First-principles data

SnSiO<sub>4</sub> (Cmmm) was studied in r²SCAN (remark: without LO-TO splitting), where its highest-frequency Γ mode without LO–TO splitting equals 859 cm⁻¹. Within r²SCAN, Sc<sub>2</sub>In<sub>2</sub>GaN<sub>5</sub> (R3m) is found to have an electron effective mass of 0.51 m_0. Within GGA-PBEsol, Ti<sub>2</sub>CSi MAX phase ((0001) plane strained biaxially by +1%) is found to have a volume of 12.8 A^3/atom. SrH4O2Cl2 (C2/m) was studied in GGA-PBEsol, where its formation energy equals -1.58 eV atom⁻¹. Experiment gives SrH4O2Cl2 (C2/c) a formation enthalpy of -1436 kJ/mol (single crystal). Within rVV10, ScGeSe3 (Cmc21) (+1% biaxial strain in the (010) plane, other dimensions held) is found to have a lowest optical phonon frequency at Γ (imaginary shown as negative) of 27.75 cm⁻¹. Within HSE12s, InGa<sub>5</sub>AlSb<sub>7</sub> (R3m) is found to have a calculated minimum direct band gap of 0.670 eV. Within AM05, BaSrMg (F-43m) (same cell size and shape as BaSrIn) is found to have a D(E) averaged from about 0.2 eV below to about 0.2 eV above E<sub>F</sub> of 1.557 states/eV per atom and an average Fermi velocity of 2.770 10⁵ m/s. Within r²SCAN, MgLaCoAl<sub>2</sub> (P4/mmm) is found to have a volume of 19.9 A^3/atom. NaZnAs (P-6m2) was studied in PBEsol+D3(BJ), where its formation energy equals -0.31 eV atom⁻¹. B20 manganese monosilicide (+2.25% (001) biaxial strain, out-of-plane dimension fixed) was studied in r²SCAN, where its D(E) averaged from about 0.2 eV below to about 0.2 eV above E<sub>F</sub> equals 0.306 states/eV per atom, its spin polarisation near the Fermi level equals -45.34 %, its max. atomic spin moment m<sub>s</sub> equals 2.337 μB, its strain energy E<sub>s</sub> equals 15.73 meV per atom and its mean in-plane stress (negative in compression) equals 8.830 GPa. When unstrained MnSi (B20, P213) is measured, the ordered moment is 0.4 μB (for Mn, approximate, helical ordered state). HfRh<sub>2</sub>Pd (P4/mmm) was studied in HSE06, where its θ<sub>D</sub>^el equals 392.3 K. Within HSE06, RhCu (P4/mmm) is found to have a magnetization M of 0.62 μB/atom. Within BEEF-vdW, Hf<sub>3</sub>Se<sub>4</sub>Te<sub>2</sub> (P-3m1) is found to have a formation energy of -1.14 eV atom⁻¹. LiPd<sub>2</sub>Sn (Fm-3m) was studied in HSE06, where its volume equals 15.6 A^3/atom. Measurements on it find a volume of 15.36 Å³/atom (diffraction). Within GGA-PBEsol, HfPt<sub>5</sub> (Cmmm) is found to have a bulk modulus of 261 GPa. WMo<sub>3</sub>Se<sub>8</sub> (P-6m2) was studied in r2SCAN+D3(BJ), where its calculated minimum direct band gap equals 1.378 eV.